Simulation summary

PBE0 run on ordered Rb0.25K0.75Cl [Im-3m, No. 229] finished: calculated minimum direct band gap = 6.91 eV, density = 2.51 g/cm3 [observed: Rb0.25K0.75Cl (alloy, rock salt, Fm-3m): density = 2.218 g/cm³ (300 K, X-ray density)]
r2SCAN meta-GGA run on Ce2NpO6 [P-3m1, No. 164] finished: calculated minimum direct band gap = 0.36 eV
r2SCAN+rVV10 run on GaCrReO6 [P42nm] finished: calculated minimum direct band gap = 1.04 eV
r2SCAN+U run on KFeO2 [P3121] finished: calculated minimum direct band gap = 3.39 eV
HSEsol run on defect chalcopyrite CdGa2Te4 [I-4] finished: calculated minimum direct band gap = 1.98 eV, density = 5.75 g/cm3, decomposition energy (negative if stable) = -17 meV/atom [observed: density = 5.77 g/cm³ (defect chalcopyrite)]
r2SCAN+U run on K4MnMo3O12 [P1] finished: calculated minimum direct band gap = 2.65 eV
HSE06 hybrid DFT run on NaAlC [F-43m, No. 216] finished: calculated minimum direct band gap = 2.09 eV
r2SCAN+rVV10 run on Rb3GdF6 [P2_1/c, No. 14] finished: calculated minimum direct band gap = 6.14 eV
r2SCAN meta-GGA run on AcAsTe [Pnma, No. 62] finished: calculated minimum direct band gap = 0.26 eV
r2SCANh run on LiInW2O8 [C2/c] finished: calculated minimum direct band gap = 4.75 eV, calculated band gap including spin-orbit coupling = 4.65 eV, density = 7.51 g/cm3, decomposition energy (negative if stable) = 10 meV/atom [observed: density = 7.31 g/cm³ (single crystal)]
r2SCAN meta-GGA run on Ba3Hf2SnO9 [P6_3/mmc, No. 194] finished: calculated minimum direct band gap = 4.46 eV
HSE06 hybrid DFT run on As2Se2S [Cm, No. 8] finished: calculated minimum direct band gap = 0.63 eV
r2SCAN+D4 run on LiH2PO4 [P4_2cm, No. 101] finished: calculated minimum direct band gap = 6.67 eV
r2SCAN+U run on Co3Mn7O16 [Pm, No. 6] finished: calculated minimum direct band gap = 0.41 eV
HSE06 hybrid DFT run on Tl3Zn2F7 [I4/mmm, No. 139] finished: calculated minimum direct band gap = 4.83 eV
HSE06 hybrid DFT run on HgSb2Se4 [C2/m, No. 12] finished: calculated minimum direct band gap = 1.18 eV
HSE06 hybrid DFT run on RbFeO2 [I-42d, No. 122] finished: calculated minimum direct band gap = 4.77 eV
HSE06 hybrid DFT run on LiAg3O2 [Ibam, No. 72] finished: calculated minimum direct band gap = 1.86 eV
r2SCAN+rVV10 run on CsAuS [Cmcm, No. 63] finished: calculated minimum direct band gap = 2.31 eV
HSE06 hybrid DFT run on AgCuSe [Cmcm, No. 63] finished: calculated minimum direct band gap = 0.68 eV
HSE06 hybrid DFT run on SiB3 [P2/m] finished: calculated minimum direct band gap = 2.24 eV [observed: SiB3 (Imma): band gap = 2.0 eV (diffuse reflectance)]
r2SCAN+U run on Sr2NiSbO6 [I4/m, No. 87] finished: calculated minimum direct band gap = 0.78 eV
HSE06 hybrid DFT run on CdAs2 [I4_122, No. 98] finished: calculated minimum direct band gap = 1.49 eV
r2SCAN+U run on NaFeGe2O6 [C2/c] finished: calculated minimum direct band gap = 3.07 eV